HSE06 gives Ga substituting for Cd (site 3 of 5) in Cd5Hg2S6Se [Imm2] (1 in 10) a theoretical largest E<sub>g</sub> near the Fermi energy of 0.650 eV and a theoretical electronic gap between occupied and empty levels of 0.000 eV.

HSE06 gives a carbon-on-germanium substitution (site 2 of 8) in Ge<sub>2</sub>Si [P1] (on 1 of 16 sublattice sites) a theoretical largest E<sub>g</sub> near the Fermi energy of 0.334 eV and a theoretical electronic gap between occupied and empty levels of 0.334 eV.

PBEsol predicts that a selenium-on-zinc substitution in chalcopyrite zinc silicon diarsenide (on 1 of 10 sublattice sites) has a theoretical largest E<sub>g</sub> near the Fermi energy of 0.880 eV and a theoretical electronic gap between occupied and empty levels of 0.880 eV. As measured, undoped ZnSiAs2 (I-42d) has a band gap of 1.7 eV.

HSE06 gives a phosphorus-on-nitrogen substitution in HgCoC<sub>4</sub>N<sub>4</sub>Se<sub>4</sub> [P1] (on 1 of 8 sublattice sites) a theoretical largest E<sub>g</sub> near the Fermi energy of 2.325 eV, a theoretical electronic gap between occupied and empty levels of 2.325 eV, a total magnetic moment per cell of 6 μ_B and a maximum local spin moment of 2.566 μ_B.

OFR2 gives Rb<sub>2</sub>CaMgSb<sub>2</sub> [P-4m2] a theoretical largest E<sub>g</sub> near the Fermi energy of 1.380 eV and a theoretical electronic gap between occupied and empty levels of 1.380 eV.

HSE06 gives Ag2ZnSiTe4 [I-4] a theoretical largest E<sub>g</sub> near the Fermi energy of 1.591 eV and a theoretical electronic gap between occupied and empty levels of 1.591 eV.

HSE06 gives lithium niobite (LiNbO<sub>2</sub>) a theoretical largest E<sub>g</sub> near the Fermi energy of 2.393 eV and a theoretical electronic gap between occupied and empty levels of 2.393 eV.

r²SCAN0 predicts that a lead-on-sodium substitution in NaLaNiWO<sub>6</sub> [P2<sub>1</sub>/m] (on 1 of 4 sublattice sites) has a theoretical largest E<sub>g</sub> near the Fermi energy of 4.074 eV, a theoretical electronic gap between occupied and empty levels of 0.454 eV, a total magnetic moment per cell of 7 μ_B and a maximum local spin moment of 1.788 μ_B.

HSE06 predicts that a neutral H interstitial in CaTl2Br4 [P-1] (35-atom cell) has a theoretical largest E<sub>g</sub> near the Fermi energy of 3.734 eV, a theoretical electronic gap between occupied and empty levels of 0.128 eV, a total magnetic moment per cell of 1 μ_B and a maximum local spin moment of 0.176 μ_B.

HSE06 predicts that a lead-on-gallium substitution (site 2 of 3) in GaAlO<sub>3</sub> [Cm] (on 1 of 9 sublattice sites) has a theoretical largest E<sub>g</sub> near the Fermi energy of 2.145 eV, a theoretical electronic gap between occupied and empty levels of 0.909 eV, a total magnetic moment per cell of 1 μ_B and a maximum local spin moment of 0.230 μ_B. Experiment gives GaAlO3 (alloy, R-3c) a band gap of 6.45 eV (film, XPS energy-loss onset).

HSE06 gives V<sub>2</sub>IrCoGe<sub>2</sub> [Pm] a theoretical largest E<sub>g</sub> near the Fermi energy of 1.362 eV and a theoretical electronic gap between occupied and empty levels of 1.362 eV.

HISS gives a niobium-on-germanium substitution in kesterite Cu<sub>2</sub>ZnGeTe<sub>4</sub> (on 1 of 4 sublattice sites) a theoretical largest E<sub>g</sub> near the Fermi energy of 0.809 eV, a theoretical electronic gap between occupied and empty levels of 0.809 eV, a total magnetic moment per cell of 1 μ_B and a maximum local spin moment of 0.879 μ_B.

r2SCAN predicts that an aluminum-on-zinc substitution (site 3 of 5) in Hg<sub>2</sub>Zn<sub>5</sub>Te<sub>7</sub> [Cm] (x_Al = 20%) has a theoretical largest E<sub>g</sub> near the Fermi energy of 0.743 eV and a theoretical electronic gap between occupied and empty levels of 0.000 eV.

PBEsol predicts that Cd<sub>2</sub>Zn<sub>2</sub>S<sub>3</sub>Se [Amm2] has a theoretical largest E<sub>g</sub> near the Fermi energy of 0.987 eV and a theoretical electronic gap between occupied and empty levels of 0.987 eV.

PBEsol predicts that As substituting for O (next to 1 Si) in sillimanite (Al2SiO5) [Pnma] (1 in 20) has a theoretical largest E<sub>g</sub> near the Fermi energy of 2.526 eV and a theoretical electronic gap between occupied and empty levels of 0.000 eV. In experiments on undoped Al2SiO5 (Pnma), the band gap is 9.1 eV (single crystal, XPS valence edge plus core-level electron energy loss onset).

optPBE-vdW gives Pb substituting for Sn in Ca6Sn2O [Fm-3m] (1 in 8) a theoretical largest E<sub>g</sub> near the Fermi energy of 0.280 eV and a theoretical electronic gap between occupied and empty levels of 0.280 eV.

M11-L predicts that a selenium-on-tellurium substitution (next to 2 Mg and 2 Zn) in MgCdZnTe<sub>3</sub> [Imm2] (on 1 of 15 sublattice sites) has a theoretical largest E<sub>g</sub> near the Fermi energy of 2.211 eV and a theoretical electronic gap between occupied and empty levels of 2.211 eV.

LDA (VWN) gives Hf<sub>5</sub>S<sub>8</sub>Se<sub>2</sub> [P3m1] a theoretical largest E<sub>g</sub> near the Fermi energy of 0.470 eV and a theoretical electronic gap between occupied and empty levels of 0.470 eV. Experimentally, HfS1.6Se0.4 (alloy, P-3m1) has a band gap of 1.73 eV (300 K, optical absorption edge).

BLYP gives W substituting for Ge in Ge2N2O [Cm] (1 in 12) a theoretical largest E<sub>g</sub> near the Fermi energy of 2.228 eV and a theoretical electronic gap between occupied and empty levels of 0.049 eV.

HSE06 predicts that a cobalt-on-silver substitution in ScAgSn<sub>2</sub>Se<sub>4</sub> [P2/m] (on 1 of 4 sublattice sites) (remark: doubtful: the cells may differ in a second way, such as a distortion that only some of them made, so their differences needn't come from the stated change) has a theoretical largest E<sub>g</sub> near the Fermi energy of 0.757 eV and a theoretical electronic gap between occupied and empty levels of 0.757 eV.

WC gives NaCaYF<sub>6</sub> [P3] a theoretical largest E<sub>g</sub> near the Fermi energy of 7.689 eV and a theoretical electronic gap between occupied and empty levels of 7.689 eV.

CAM-B3LYP predicts that Sn7SiGe8 [P1] has a theoretical largest E<sub>g</sub> near the Fermi energy of 1.550 eV and a theoretical electronic gap between occupied and empty levels of 1.550 eV.

sX-LDA predicts that a two-dimensional crystal of InSiTe<sub>3</sub> has a theoretical largest E<sub>g</sub> near the Fermi energy of 1.201 eV and a theoretical electronic gap between occupied and empty levels of 1.201 eV.

HSE06 gives a strontium-on-calcium substitution in calcium wolframate [I4<sub>1</sub>/a] (x_Sr = 25%) a theoretical largest E<sub>g</sub> near the Fermi energy of 5.674 eV and a theoretical electronic gap between occupied and empty levels of 5.674 eV.